{"formula": "Na₃LiCl₄", "sg": "P-43m", "xc": "PBE0@PBE", "computed band gap [eV]": 7.0}
{"formula": "nickelous bromide", "sg": "P-3m1", "xc": "HSEsol", "computed band gap [eV]": 3.1, "lab value": "NiBr2 (phase not stated): band gap = 3.5 eV (charge-transfer gap)"}
{"formula": "PbCdS₂", "sg": "P3m1", "case": "at 4 GPa", "xc": "GLLB-SC", "computed band gap [eV]": 2.0}
{"formula": "W₃MoO₁₂", "sg": "I4mm", "xc": "HSE06@PBE", "computed band gap [eV]": 2.0}
{"formula": "PbBi₄Te₇", "sg": "P-3m1", "xc": "revPBE", "computed band gap [eV]": 0.4, "lab value": "band gap = 0.2 eV"}
{"formula": "GeSi3", "sg": "P-4m2", "case": "+2% biaxial strain in the (100) plane, other dimensions held", "xc": "GW (G₀W₀@PBE)", "computed band gap [eV]": 0.8}
{"formula": "TiNiCu₂Al₈", "sg": "P422", "xc": "DFT-PBE", "computed band gap [eV]": 0.0}
{"formula": "LaSO", "sg": "Cmce", "case": "+0.75% uniaxial strain along [100]", "xc": "r2SCAN0", "computed band gap [eV]": 3.4, "lab value": "unstrained LaSO (Cmce): band gap = 2.56 eV (powder, diffuse reflectance)"}
{"formula": "RhCu", "sg": "Pmmn", "xc": "DFT (LDA)", "computed band gap [eV]": 0.0}
{"formula": "HgZnS₂", "sg": "R3m", "xc": "DFT-PBE", "computed band gap [eV]": 0.3}
{"formula": "Cd₂SnBr₆", "case": "2D slab, on the lattice of Mg2SnBr6", "xc": "DFT-PBE", "computed band gap [eV]": 2.6}
{"formula": "TiGe₂O₆", "sg": "C222", "xc": "WC", "computed band gap [eV]": 3.8}
{"formula": "parascandolaite (potassium trifluoromagnesate)", "case": "+1.5% uniaxial strain along [110]", "xc": "GW (G₀W₀@PBE)", "computed band gap [eV]": 11.3}
{"formula": "KLaTi₂O₆", "sg": "Amm2", "case": "at 8 GPa", "xc": "DFT (LDA)", "computed band gap [eV]": 1.8}
{"formula": "willemite-II trisilicon tetranitride", "case": "-0.5% biaxial strain in the (001) plane", "xc": "PBE0", "computed band gap [eV]": 6.3, "lab value": "unstrained Si3N4 (amorphous): band gap = 5.0 eV (298 K)"}
{"formula": "rhenium ditelluride", "sg": "R3m", "case": "at 1.5 GPa", "xc": "r2SCAN+rVV10", "computed band gap [eV]": 0.0}
{"formula": "Cs₂MgH₂F₂", "sg": "I4/mmm", "case": "-3% uniaxial strain along [001]", "xc": "DFT-PBEsol", "computed band gap [eV]": 3.7}
{"formula": "ZrSiC₂", "sg": "P6₃mc", "xc": "HSE06@PBE", "computed band gap [eV]": 1.3}
{"formula": "Ga₂AlN₃", "sg": "P3m1", "case": "+3% biaxial strain in the (0001) plane", "xc": "DFT-PBEsol", "computed band gap [eV]": 1.9, "lab value": "Ga2AlN3 (alloy, P63mc): band gap = 4.09 eV (film, photoluminescence peak)"}
{"formula": "SnGeSeTe", "case": "sheet, +1% uniaxial strain along a shortest lattice vector", "xc": "HSE06@PBE", "computed band gap [eV]": 1.0}
{"formula": "osmium", "sg": "P6₃/mmc", "case": "+1% biaxial strain in the (11-20) plane", "xc": "DFT-PBEsol", "computed band gap [eV]": 0.0, "lab value": "unstrained Os (P63/mmc): band gap = 0 eV (a metal, no gap)"}
{"formula": "TiHfSi2", "sg": "Pmmm", "xc": "RPBE", "computed band gap [eV]": 0.0}
{"formula": "AuGaGeSe₄", "sg": "I-4", "case": "+6.75% shear strain between [001] and [100]", "xc": "DFT (LDA)", "computed band gap [eV]": 0.3}
{"formula": "vanadium(IV) oxide(B)", "sg": "C2/m", "xc": "revPBE", "computed band gap [eV]": 0.0, "lab value": "band gap = 0.6 eV (give or take 0.1, in a phase that strain holds, at an unstated temperature, by infrared spectroscopy and ellipsometry, on a twinned crystal)"}